First-principles data

compound  space group  case  method  remark  result  experimental value
Ba7Ir6O19(001) surface  C2/m, #12  -  r2SCAN  -  E_vac − E_F 2.6 eV  -
KCu2NbS4  Ama2, #40  neutral vacancy on the Cu sublattice, copper chemical potential at its upper limit  r2SCAN  -  formation energy E_f 1.4 eV  -
Ho3ScO6(0001) surface  R-3, #148  -  r2SCAN  -  E_surf 1.5 J/m2  -
Gd2Si2O7 (gadolinium pyrosilicate)  P21/c, #14  Fe at an interstitial site  r2SCAN  -  binding energy of a single interstitial Fe atom -4.58 eV; relaxation volume Ω_rel of an interstitial iron atom 15.6 Å3; ΔM_tot of the cell on adding one Fe atom 2 μ_B  -
LaPd2Au  P4/mmm  -  r2SCAN  -  net magnetization 0.0 μ_B/atom  -
Rh5Pt2  C2/m, #12  pair: Pt Rh  a learned potential  -  ML-potential energy change for the most favourable interchange of two atoms (ML-relaxed cells, not DFT-relaxed) 0.04 eV; ΔE of the lowest-energy other atomic arrangement vs. the reference crystal by machine-learning force field (minimal cells, or any cell if clearly more stable than the reference, MLFF-relaxed and not DFT-relaxed) 3 meV atom⁻¹  -
NiIn3  Pnma, #62  -  r2SCAN+rVV10  -  mass density 8.53 g cm⁻³; decomposition energy ΔE_d (compound minus competing phases) 47 meV atom⁻¹; atomization energy per atom 3.32 eV per atom; electronic density of states at the Fermi level N(E_F) 0.34 per eV per atom  -
CrSb7As24Te48  Cm, #8  -  a learned potential, harmonic, on a structure that the potential relaxed and DFT didn't  -  lowest zone-center optical phonon frequency (MLIP, imaginary shown as negative) 19 cm^-1; highest Γ-point phonon frequency without LO-TO splitting (machine-learning potential) 234 cm^-1; lowest vibrational wavenumber among modes that double the unit cell (machine-learned force field, negative when imaginary) 8 cm^-1; largest imaginary phonon frequency from a machine-learning potential (given as negative, 0 if none) 0 cm^-1; MLIP maximum phonon frequency 234 cm^-1; average vibrational frequency calculated with a machine-learned force field 107 cm^-1  -
Sc3Te2S2  C2/m, #12  neutral vacancy on the S sublattice, sulfur chemical potential at its upper limit  r2SCAN  -  formation energy E_f 4.8 eV  -
Ti4O  R-3  (0001) surface, slab: large  r2SCAN  -  r²SCAN adsorption energy of CO -3.944 eV  -
Mn7InN2  Fm-3m, #225  -  r2SCAN  -  bulk modulus 122 GPa  -
TmCuW2O8  P2/c, #13  -  HSE06  4f levels left out  theoretical band gap E_g 2.0 eV  -
Sr2Pt7Ga12  P-6, #174  -  r2SCAN  -  volume per atom 18 A^3/atom  -
Ca2V3O8  C2/m, #12  -  r2SCAN+rVV10  -  ΔH_f -3.0 eV per atom  -
Cu2MgSiSe4  Pmn21, #31  -  r2SCAN+rVV10  -  net magnetization 0.0 μ_B/atom  -
Er2Co2Sn(010) surface  Cmmm, #65  -  r2SCAN  on the Er side of (010), next to Co and Er  r2SCAN dissociative adsorption energy of H2 (adjacent fragments) -1.78 eV  -
MnO2 (manganese dioxide)  Fd-3m, #227  -  r2SCAN  -  ΔH_f -1.9 eV per atom  MnO2 (phase not stated): formation enthalpy -519.7 kJ/mol, or -1.795 eV/atom (298 K)
SrTiTeO6  P-31c, #163  -  r2SCAN  -  ΔH_f -2.5 eV per atom  -
LiNi4O5  I4/m, #87  -  r2SCAN  -  mass density 6.13 g cm⁻³; decomposition energy ΔE_d (compound minus competing phases) 29 meV atom⁻¹; atomization energy per atom 4.74 eV per atom; electronic density of states at the Fermi level N(E_F) 0.29 per eV per atom  -
CaNiIn2  Cmcm, #63  -  r2SCAN+rVV10  -  mass density 6.50 g cm⁻³; decomposition energy ΔE_d (compound minus competing phases) 0 meV atom⁻¹; atomization energy per atom 3.55 eV per atom; electronic density of states at the Fermi level N(E_F) 0.46 per eV per atom  -
Sr2CuF6  Cmce, #64  -  HSE06  -  theoretical minimum direct band gap 4.52 eV; theoretical E_g^SOC 4.51 eV  -
Th2Al2C3  Pnnm  -  r2SCAN  -  volume per atom 16 A^3/atom  -
Na7Sr8Mn8AgH48(1-10) surface  Cm, #8  -  r2SCAN  -  E_surf 0.4 J/m2  -
Y3CdN  Imma, #74  -  HSE06  -  theoretical band gap E_g 0.0 eV  -
ErRhP  I41md  (112) surface  r2SCAN  -  E_surf 1.4 J/m2  -
Sc8OsV7O32(010) surface  C2, #5  -  r2SCAN  -  E_surf 0.5 J/m2  -
Ag4TeS5  I4/m, #87  -  r2SCAN+rVV10  -  shear modulus of elasticity 25 GPa; Young's modulus (Y) 67 GPa  -
KSbO3 (potassium metaantimonate)  Fd-3m, #227  (100) slab  r2SCAN+rVV10  -  semilocal electron affinity χ = E_vac − E_C 5.04 eV; E_vac − E_VBM (semilocal DFT) 7.23 eV  -
CaPbTe2  P4/mmm, #123  -  r2SCAN+rVV10  -  volume per atom 33 A^3/atom  -
Y3Cu2Al7(11-20) surface  R-3m, #166  -  r2SCAN  -  E_vac − E_F 4.1 eV  -
BaAg2GeS4  I222  -  r2SCAN  -  volume per atom 24 A^3/atom  BaAg2GeS4 (I-42m): volume 23.36 Å³/atom (diffraction)
BaDy2O4  Pnma  -  r2SCAN  -  mass density 8.04 g cm⁻³; decomposition energy ΔE_d (compound minus competing phases) -26 meV atom⁻¹  -